When Cr2O3 (R-3c, #167) is calculated with revPBE, the static dielectric constant ε0 is 15.1. In experiments on it, the static permittivity is 11.9. When Cs2AgBiBr6 (Fm-3m) is calculated with revPBE, the maximum phonon frequency at Γ with the non-analytical term correction is 150 cm^-1. When monoclinic Ga2S3 is calculated with AM05, the average volume per atom is 22.0 Å^3/atom. As measured, Ga2S3 (Cc) has a volume of 21.34 Å³/atom (294 K, diffraction). When ZrB12 (Fm-3m, #225) is calculated with MS2, the elastic constant C33 is 478 GPa, the elastic constant C44 is 273 GPa and the elastic constant C66 is 273 GPa. In the lab, it shows a C44 of 265 GPa (low-temperature measurement). When chalcopyrite CuGaSe2 (based on the r2SCAN crystal structure) is calculated with PBE0, the calculated minimum direct energy gap is 1.96 eV. When CuGaSe2 (I-42d) is measured, the band gap is 1.68 eV (chalcopyrite). When paramelaconite (Cu4O3) is calculated with MS2, the heat of formation is -0.52 eV atom⁻¹. We ran PBE+D3 on MnAl2O4 spinel (remark: D3 may have made this false) and found that its calculated minimum direct energy gap is 2.37 eV. When rock-salt EuO is calculated with AM05, the μ_spin(Eu) is 6.51 Bohr magnetons. As measured, it has an ordered moment of 6.9 μB (rock salt, for Eu). We ran DFT (r2SCAN) on bixbyite Lu2O3 and found that its heat of formation is -3.84 eV atom⁻¹. As measured, it has a formation enthalpy of -1880 kJ/mol. We ran mBJ on Zn3In2S6 (P3m1, #156) (r2SCAN+rVV10 optimized structure) and found that its calculated band-gap energy is 0.56 eV. In the lab, it shows a band gap of 2.8 eV (optical absorption). We ran HSEsol on HgIn2Se4 (I-4, #82) and found that its calculated minimum direct energy gap is 1.40 eV. In the lab, it shows a band gap of 1.45 eV. We ran r²SCAN+rVV10 on K3Cr2P3S12 (P21/c, #14) and found that its μ_spin(Cr) is 2.72 Bohr magnetons. We ran rev-vdW-DF2 on Ce3Al (P63/mmc, #194) and found that its average volume per atom is 25.1 Å^3/atom. In experiments on it, the volume is 29.27 Å³/atom (diffraction). When cubic BAs (F-43m, #216) is calculated with r²SCAN+rVV10, the lattice constant a is 4.775 Å. Measurements on BAs (F-43m) find a = 4.776 Å (zincblende, 298 K). When RuGa2 (Fddd, #70) is calculated with revPBE, the lattice constant a is 4.811 Å, the cell length b is 8.317 Å and the unit-cell parameter c is 8.799 Å. When it is measured, a = 8.19, c = 8.712 Å (orthorhombic TiSi2 type, ceramic, powder XRD, on the paper's own axes). When pyrochlore Y2Ti2O7 (Fd-3m) is calculated with DFT-PBEsol (remark: the highest of several), the longitudinal optical phonon frequency at the Γ point is 716 cm^-1. We ran revTPSS on alpha-ThC2 and found that its average volume per atom is 15.4 Å^3/atom. Experimentally, it has a volume of 14.69 Å³/atom (diffraction). When orthorhombic CaZrO3 (Pnma, #62) is calculated with r²SCAN, Reuss's bound at 300 K, the B0 is 157 GPa. Experimentally, it has a bulk modulus of 154 GPa. When NaH3Se2O6 (P21/c, #14) is calculated with vdW-DF2, the lattice constant a is 5.830 Å, the cell length b is 5.050 Å, the unit-cell parameter c is 11.778 Å and the β angle is 118.78 °. When rock-salt SrSe (Fm-3m, #225) is calculated with r²SCAN0, the maximum phonon frequency at Γ with the non-analytical term correction is 207 cm^-1 and the longitudinal optical phonon frequency at the Γ point is 207 cm^-1. In experiments on SrSe (Fm-3m), the zone-centre LO phonon is 201 cm⁻¹. When rhodochrosite (MnCO3) is calculated with rVV10, the B0 is 106 GPa. Experimentally, it has a bulk modulus of 107 GPa. When CeIn3 (Pm-3m, #221) is calculated with AM05, the average volume per atom is 24.7 Å^3/atom. Measurements on it find a volume of 25.80 Å³/atom (diffraction). We ran MS2 on CrB-type ScSi and found that its lattice constant a is 4.002 Å, its cell length b is 9.864 Å and its unit-cell parameter c is 3.643 Å. Experimentally, ScSi (Cmcm) has a = 3.988, b = 9.882, c = 3.659 Å (powder, experimental cell quoted from ICSD 42946, on the paper's own axes). We ran DFT-PBE on calcite-type CdCO3 and found that its elastic constant C33 is 93.8 GPa, its elastic constant C44 is 29.0 GPa and its elastic constant C66 is 39.8 GPa. We ran r²SCAN0 on C15 TaV2 (Fd-3m) and found that its average volume per atom is 15.3 Å^3/atom. When TaV2 (Fd-3m) is measured, the volume is 15.29 Å³/atom (diffraction). When defect chalcopyrite HgGa2S4 (based on the r2SCAN crystal structure) is calculated with hybrid DFT (HSE06), the calculated band-gap energy is 2.66 eV. In the lab, it shows a band gap of 2.79 eV (300 K, data interpreted as indirect gap, unpolarized, optical measurements). We ran r²SCAN+rVV10, corrected for spin-orbit coupling on Li2PbGeS4 (I-42m) and found that its heat of formation is -0.92 eV atom⁻¹. When CrF2 (P21/c) is calculated with vdW-DF-cx, the heat of formation is -2.22 eV atom⁻¹. Measurements on CrF2 (P21/c) find a formation enthalpy of -778 kJ/mol (298 K). We ran DFT (r2SCAN) on RhGa3 (P42/mnm, #136) and found that its cohesive energy per atom is 3.91 eV atom⁻¹. We ran BLYP on Mn3B4 (Immm, #71) and found that its heat of formation is -0.28 eV atom⁻¹. As measured, it has a formation enthalpy of -236.4 kJ/mol (orthorhombic, 298 K). We ran r²SCAN-L on chiolite (Na5Al3F14) and found that its lattice constant a is 6.954 Å and its unit-cell parameter c is 10.360 Å. When Na5Al3F14 (P4/mnc) is measured, a = 7.014, c = 10.402 Å (diffraction). We ran AM05 on K3GdF6 (P21/c, #14) (remark: without LO-TO splitting) and found that its highest-frequency Γ mode without LO–TO splitting is 445 cm^-1.